* platinum indium silicide (Pt$_5$InSi) (P4/mmm): PET-OMat-S (machine-learned potential) V/N 16.3 Å3/atom
* Mg3ZnTe4 (P-4m2): PET-OMat-S (machine-learned potential) V/N 33.3 Å3/atom
* indium gallium phosphide (InGaP$_2$) (P3m1): HSE06@PBE calculated direct band gap 1.345 eV [expt.: Ga0.5In0.5P (alloy, F-43m): band gap 1.92 eV (298 K, totally disordered alloy, near 1:1 Ga:In)]
* half-Heusler HfPdSn: PET-MAD-S 1.6 (machine-learned potential) V/N 21.0 Å3/atom [expt.: volume 20.83 Å³/atom (diffraction)]
* thortveitite-type Sc$_2$Si$_2$O$_7$: rigid-ion Morse (force field) V/N 11.7 Å3/atom [expt.: volume 11.47 Å³/atom (diffraction)]
* lead hafnium titanium oxide (Pb$_2$HfTiO$_6$) (Pmm2), +2.4% equibiaxial strain in (100), other strain components zero: r2SCAN calculated direct band gap 2.736 eV
* Pb2Zn2TeSe3 (Fmm2): LDA formation energy per atom -0.33 eV/atom
* KCu4Se3 (P4/mmm), +2.4% uniaxial strain along [100]: r2SCAN density of states N(E) averaged over approximately E$_F$ ± 0.2 eV 0.430 states/eV per atom, strain-induced change in total energy 1.731 meV atom⁻¹, uniaxial stress (tension positive) 1.211 GPa
* CdCuAl$_2$ intermetallic (P$\bar{3}$m1): PBE (remark: without LO-TO splitting) highest-frequency Γ mode without LO–TO splitting 276 cm-1
* Si$_8$C$_5$Ge$_3$ (Cm): PET-OMat-S (machine-learned potential) B$_0$ 128 GPa
* Al$_4$PAs$_3$ (Pmm2): r2SCAN (remark: doubtful) orientationally averaged effective hole mass (harmonic average) 0.284 m₀
* CdIn$_2$SiO$_6$ (P4/mmm), pressurized to 8 GPa: MACE-MPA-0 (machine-learned potential) V/N 11.6 Å3/atom